crystal  space group  system  expt.  theory  E_vac − E_CBM [eV]
ordered In0.5Ga0.5P(11-20) slab  No. 156  8.0 Å slab  -  PBEsol  3.81
CdO  Fm-3m  (001) surface, 4.7 Å film  -  r2SCAN  4.57
PbZrS3(010) slab  No. 62  3.7 Å slab  -  LDA  4.33
low cristobalite (SiO2)  -  (001) slab, 8.8 Å slab  SiO2 (amorphous): electron affinity 0.9 eV (298 K)  LDA  4.81
rock-salt MgS  Fm-3m  (001) surface, 12.9 Å film  -  SCAN  2.38
ordered Hf0.5Zr0.5O2(010) slab  No. 11  3.6 Å slab  -  HSE06@PBE  1.84
2H-SiC(11-20) slab  No. 186  d_slab = 6.2 Å, hydrogen termination  -  PBEsol  1.99
GaS  No. 166  sheet, layer count 1  -  LDA  4.13
BP  -  (110) film, about 8 Å thick, with N for the outermost P  -  LDA  4.85
BCT-ZnO(100) slab  -  5.6 Å slab  ZnO (P63mc): electron affinity 4.35 eV (approximate)  LDA  4.23
Zn2NCl(100) slab  No. 33  9.1 Å slab  -  PBE  3.84
Ga3SbAs2(11-20) slab  No. 156  4.2 Å slab  -  PBE+D3(BJ)  3.68
LiI(110) slab  No. 225  4.3 Å slab  LiI (Fm-3m): electron affinity 1.4 eV  PBE  2.18
zinc-blende CdTe(110) slab  No. 216  11.7 Å slab  CdTe (F-43m): electron affinity 4.28 eV  r2SCAN  3.87
CuPt-ordered Ga2AsSb  R3m  (11-20) surface, 6.4 Å film  -  PBE+D3(BJ)  4.62
zinc-blende GaP(110) slab  -  7.7 Å slab  electron affinity 3.45 eV (single crystal, (110) face, cleaved surface, approximate preliminary value, photoemission)  HSE06@PBE  3.94